Computed values

monoclinic Li₅AsO [C2/c] was studied in r2SCAN+rVV10, where its net magnetic moment μ equals 0.00 μ_B/atom.
Mn2VO5 [C2/c] was studied in r2SCAN, where its density equals 4.11 g cm⁻³, its decomposition energy (negative if stable) equals 29 meV per atom and its cohesion energy equals 5.45 eV per atom.
Within r2SCAN, Pr3Ni4As4 [Immm] is found to have an average volume per atom of 18.4 Å³/atom.
tetragonal VMoI₆ [P4₂/m] was studied in r2SCAN+U+rVV10, where its ΔHf equals -0.49 eV per atom.
the (112̄3) rhombohedral Ti₅Si surface [R32] was studied in r2SCAN, where its surface formation energy equals 2.11 J/m2.
Within r2SCAN, the (210) cubic Mo₃Fe₂C surface [P4₁32] is found to have a WF of 4.13 eV.
K4HgCdAsP [R3m] was studied in r2SCAN, where its average volume per atom equals 33.7 Å³/atom.
Within r2SCAN, MnCo2B2 [P-3m1] is found to have an average volume per atom of 9.6 Å³/atom.
monoclinic V₂MoO₆ [Cm] was studied in r2SCAN+U, where its non-collinear energy gain ΔE at fixed cell and atomic positions equals 0.0 meV per magnetic atom, its energy gain of noncollinear order over the lowest collinear state equals 0.0 meV per magnetic atom and its noncoplanar stabilization energy relative to the most stable coplanar or collinear spin configuration equals 0.0 meV per magnetic atom.
Within PBEsol+DMFT at 600 K with a fixed double counting, paramagnetic, TiTa4Se5S3 [P63mc] (double counting: fixed, bands: pbesol, kelvin: 600) is found to have an energy gap from paramagnetic DMFT of 0.0 eV, a DMFT mass renormalization of 2.00, an electronic specific heat coefficient γ per formula unit from dynamical mean-field theory of 19.4 mJ/(mol K²), a largest screened local moment along one axis from paramagnetic DMFT of 0.75 μB and a maximum DMFT instantaneous local moment √⟨m_z²⟩ of 1.60 μB.
Within r2SCAN, zinc-blende AlN is found to have an average volume per atom of 10.4 Å³/atom. As measured, AlN (P63mc) has a volume of 10.43 Å³/atom (diffraction).
Within r2SCAN+D4, the (201) monoclinic Nb₂O₃I₄ surface [C2/c] is found to have a surface formation energy of 0.17 J/m2.
Within r2SCAN, monoclinic VRu₂B [P2₁/m] is found to have an average volume per atom of 11.4 Å³/atom.
orthorhombic Ge₂SeS [Pnma] was studied in HSE06, where its calculated direct band gap equals 0.41 eV and its calculated SOC-corrected band gap equals 0.38 eV. In experiments on Ge2SeS (alloy, Pnma), the smallest direct gap is 1.38 eV (polarised absorption and photoreflectance) and the band gap is 1.38 eV (polarised absorption and photoreflectance).
Within r2SCAN, the (010) surface of Cs2AuBi [P21/m] is found to have an IP of 1.52 eV.
Within r2SCAN, rhombohedral InGa₂Ge₃ [R3m] is found to have an average volume per atom of 23.3 Å³/atom.